Computed values

compound	symmetry	system	method	result	experiment
AsCdGaSe	R3m	-	GGA-PBEsol	lowest zone-centre optic mode frequency (negative when imaginary) 42.03 cm^-1	-
2H delafossite CuO$_{2}$Y	-	biaxial ε$_{∥}$ = +0.8%, (10-10) plane	GGA-PBEsol	mean atomic volume 15.2 Å^3/atom	-
HfP$_{4}$Pt$_{4}$Ti$_{2}$	I-42m	-	DFT-LDA	theoretical lowest direct band-gap energy E$_{dir}$ 0.904 eV	-
Pb$_{3}$S$_{3}$TeZn	R3m	-	TASK	harmonic mean of the directional hole effective masses 0.561 m_0	-
ordered Ga$_{0.75}$Al$_{0.25}$As	P3m1	-	HSE	theoretical E$_{gap}$ 1.41 eV	Ga0.75Al0.25As (alloy, F-43m): band gap = 1.81 eV (film, 300 K, direct, reflectivity)
α-krypton(II) fluoride	-	at 8 gigapascals	HSE06+D3	length of lattice vector a 3.726 Å; length of lattice vector c 6.290 Å; mass per unit volume 4.633 g/cm³; avg. NN distance r$_{NN}$ 1.865 Å; shortest Kr–neighbor distance in the first coordination shell 1.865 Å; maximum first-shell Kr–neighbour separation r$_{max}$ 1.865 Å	KrF2 (I4/mmm) at ambient pressure: a = 4.179, c = 6.489 Å (single crystal, 148 K, single-crystal X-ray diffraction); KrF2 (solid) at ambient pressure: density = 3.22 g/cm³
CaCsFI$_{3}$Rb	Imm2	-	MS-B86bl	formation energy -2.03 eV per atom	-
AsIn$_{2}$N	P-4m2	biaxial ε$_{∥}$ = -1.6%, (001) plane	r²SCAN	DOS near E$_{F}$ (about ±0.2 eV) 0.191 states/eV per atom; ⟨v$_{F}$⟩ 3.050 10⁵ m/s; E(ε) − E(0) 3.639 meV/atom; average in-plane stress (σ$_{xx}$ + σ$_{yy}$)/2 (tensile > 0) -1.597 GPa	-
ordered Ge$_{0.125}$Si$_{0.875}$	P-4m2	biaxial ε$_{∥}$ = +3%, (001) plane	r²SCAN	length of lattice vector a 3.984 Å; length of lattice vector c 10.67 Å; mass per unit volume 2.640 g/cm³; avg. NN distance r$_{NN}$ 2.393 Å; shortest Si–neighbor distance in the first coordination shell 2.387 Å; maximum first-shell Si–neighbour separation r$_{max}$ 2.420 Å	-
ordered ZnS$_{0.5}$Te$_{0.5}$	P3m1	-	HISS	theoretical E$_{gap}$ 1.57 eV	ZnS0.5Te0.5 (alloy): band gap = 2.36 eV
CoIn$_{2}$Sc$_{3}$	P4/mmm	biaxial ε$_{∥}$ = -2.4%, (110) plane	GGA-PBEsol	mean atomic volume 18.7 Å^3/atom	-
BaLaPd$_{2}$Sb$_{2}$	P-3m1	-	PET-MAD-S 1.6 (machine-learned potential)	formation energy -1.19 eV per atom	-